## ordered Hf₀.₅Zr₀.₅S₂ (P3̄m1), +0.8% biaxial strain parallel to (0001)
PBE+D3(BJ) results
lattice constant a: 3.646 Å
lattice constant c: 11.43 Å
density: 5.024 g/cm³
mean distance to the nearest neighbour: 2.554 Å
shortest distance from Hf to its first shell of neighbours: 2.550 Å
longest distance from Hf to its first shell of neighbours: 2.550 Å

## ordered InTe₀.₅S₀.₅ (Fmmm), -1.6% biaxial strain parallel to (001)
DFT (r2SCAN) results
lattice constant a: 6.873 Å
lattice constant b: 11.56 Å
lattice constant c: 11.90 Å
density: 5.466 g/cm³
mean distance to the nearest neighbour: 2.811 Å
shortest distance from Te to its first shell of neighbours: 2.800 Å

## ScBN₂ (C2/m), +1.2% biaxial strain parallel to (001)
DFT-PBE results
lattice constant a: 11.34 Å
lattice constant b: 2.735 Å
lattice constant c: 5.450 Å
density: 3.659 g/cm³
mean distance to the nearest neighbour: 1.666 Å
shortest distance from N to its first shell of neighbours: 1.425 Å

## CaGa₂As₂ (R3̄m)
DFT-PBE results
lattice constant a: 4.038 Å
lattice constant c: 25.21 Å
density: 4.609 g/cm³
mean distance to the nearest neighbour: 2.615 Å
shortest distance from As to its first shell of neighbours: 2.552 Å
longest distance from As to its first shell of neighbours: 2.552 Å
observed: CaGa2As2 (trigonal): density = 4.793 g/cm³ (200 K, calculated from X-ray cell)

## MoCoNiSi₃ (R3m), +0.8% biaxial strain parallel to (0001)
DFT-PBEsol results
lattice constant a: 3.808 Å
lattice constant c: 19.39 Å
density: 6.092 g/cm³
mean distance to the nearest neighbour: 2.341 Å
shortest distance from Ni to its first shell of neighbours: 2.334 Å
longest distance from Ni to its first shell of neighbours: 2.502 Å

## BeZnSeTe (P3m1), -0.75% biaxial strain parallel to (0001)
DFT-PBE results
lattice constant a: 3.992 Å
lattice constant c: 6.635 Å
density: 5.095 g/cm³
mean distance to the nearest neighbour: 2.353 Å
shortest distance from Be to its first shell of neighbours: 2.242 Å
longest distance from Be to its first shell of neighbours: 2.454 Å

## CaCO₃ (calcium carbonate) (Pnma)
DFT (r2SCAN) results
lattice constant a: 6.601 Å
lattice constant b: 8.517 Å
lattice constant c: 4.443 Å
density: 2.662 g/cm³
mean distance to the nearest neighbour: 1.504 Å
shortest distance from O to its first shell of neighbours: 1.283 Å
observed: a = 5.742, b = 4.961, c = 7.97 Å (diffraction, on the paper's own axes), density = 2.93 g/cm³ (aragonite, specific gravity)

## ZrTa3C4 (C2/m), +0.5% biaxial strain in the (001) plane
DFT (r2SCAN) results
lattice constant a: 10.15 Å
lattice constant b: 4.548 Å
lattice constant c: 9.050 Å
density: 12.16 g/cm³
mean distance to the nearest neighbour: 2.241 Å
shortest distance from C to its first shell of neighbours: 2.220 Å

## MnP-type PdGe (Pnma)
DFT (r2SCAN) results
lattice constant a: 5.798 Å
lattice constant b: 3.545 Å
lattice constant c: 6.285 Å
density: 9.207 g/cm³
mean distance to the nearest neighbour: 2.496 Å
observed: a = 5.8, b = 3.5 Å (powder, X-ray diffraction, on the paper's own axes)

## Al2AsPO8 (P222), -1.6% biaxial strain in the (100) plane
PBE+D3(BJ) results
lattice constant a: 4.807 Å
lattice constant b: 4.971 Å
lattice constant c: 7.123 Å
density: 2.808 g/cm³
mean distance to the nearest neighbour: 1.681 Å
shortest distance from P to its first shell of neighbours: 1.571 Å

## ZrGe3Si2N8 (C2), +3% biaxial strain in the (001) plane
DFT-PBEsol results
lattice constant a: 9.955 Å
lattice constant b: 6.887 Å
lattice constant c: 6.657 Å
density: 4.845 g/cm³
mean distance to the nearest neighbour: 1.800 Å
shortest distance from Zr to its first shell of neighbours: 2.027 Å

## LiFe₂ZnAs₂ (Pmma), +1% biaxial strain parallel to (001)
DFT-PBEsol results
lattice constant a: 5.487 Å
lattice constant b: 5.487 Å
lattice constant c: 5.628 Å
density: 6.543 g/cm³
mean distance to the nearest neighbour: 2.403 Å
shortest distance from As to its first shell of neighbours: 2.333 Å

## Ag₄MnNi₃O₈ (R3̄m)
PBE+U results
lattice constant a: 6.015 Å
lattice constant c: 17.17 Å

## wurtzite indium monoantimonide, P = 0.5 GPa
DFT-PBE results
lattice constant a: 4.663 Å
lattice constant c: 7.673 Å
density: 5.439 g/cm³
mean distance to the nearest neighbour: 2.860 Å
mean distance from the Sb site to its 4 nearest neighbours: 2.863 Å
observed: InSb (P63mc): a = 4.571, c = 7.522 Å (nanostructure, X-ray diffraction); InSb (cubic, F-43m) at ambient pressure: density = 5.78 g/cm³

## YIn₂AlN₄ (Pmm2)
DFT-PBE results
lattice constant a: 3.267 Å
lattice constant b: 4.684 Å
lattice constant c: 6.538 Å
density: 6.663 g/cm³
mean distance to the nearest neighbour: 2.239 Å

## BiRuO3 (P4mm), at 10 GPa
rev-vdW-DF2 results
lattice constant a: 3.975 Å
lattice constant c: 3.828 Å
density: 9.831 g/cm³
mean distance to the nearest neighbour: 2.047 Å
shortest distance from Ru to its first shell of neighbours: 1.912 Å
longest distance from Ru to its first shell of neighbours: 2.013 Å